{"compound": "L10 NiFe", "space_group": "P4/mmm, No. 123", "method": "PBE", "average volume per atom [Å³ per atom]": 11.3, "experiment": "volume = 11.49 Å³/atom (diffraction)"}
{"compound": "Ru5Rh", "space_group": "P-3m1", "method": "PBE", "average volume per atom [Å³ per atom]": 13.8}
{"compound": "ZrTiNbN3", "space_group": "Imm2", "system": "+0.8% biaxial strain in the (001) plane", "method": "RPBE", "average volume per atom [Å³ per atom]": 11.2}
{"compound": "Ga2 N1 P1", "space_group": "R3m, No. 160", "system": "at a pressure of 9 GPa", "method": "PET-MAD-S 1.6 (machine-learned potential)", "average volume per atom [Å³ per atom]": 14.6}